With r²SCAN+rVV10, we obtain for HgRb6S4 [No. 186] a magnetization M of 0.00 μB/atom. Calculations on CaO24Pb23 [No. 38] with HSE06+D3 yield a calculated E_gap with SO coupling of 1.81 eV, a crystallographic density D_x of 9.43 g cm⁻³ and a signed distance to the hull of all other phases (positive above) of 23 meV per atom. With r2SCAN meta-GGA, we obtain for CaPd6BAs [F-43m] a crystallographic density D_x of 9.19 g cm⁻³, a cohesive energy of 4.36 eV atom⁻¹ and a D(E_F) of 0.654 per eV per atom. Calculations on a (001) slab of Ni2SnTb2 [No. 71] (without spin polarization) with r2SCAN meta-GGA yield a surface energy σ of 1.23 J/m^2. With HSE06 hybrid DFT, we obtain for Cu2GaAlTe4 [I-4] a calculated minimum direct band gap of 1.65 eV and a calculated E_gap with SO coupling of 1.34 eV. Measurements on Cu2GaAlTe4 (alloy, I-42d) find a band gap of 1.42 eV (nanostructure). With r²SCAN+rVV10, we obtain for Ba2PtSb2 [No. 12] a ΔH_f of -1.11 eV atom⁻¹. With the study of a defect (r²SCAN, along one configuration coordinate), we obtain for substitutional Si on the S site (Si(S)) in rock-salt MgS [No. 225] a defect luminescence FWHM at 300 K of 0.46 eV and a HR factor of the defect of 17.3. Calculations on the (111) surface of ScZr3Co2 [Fd-3m] with r2SCAN meta-GGA yield a H2 adsorption energy ΔE_ads in the molecular state from r2SCAN of -0.30 eV.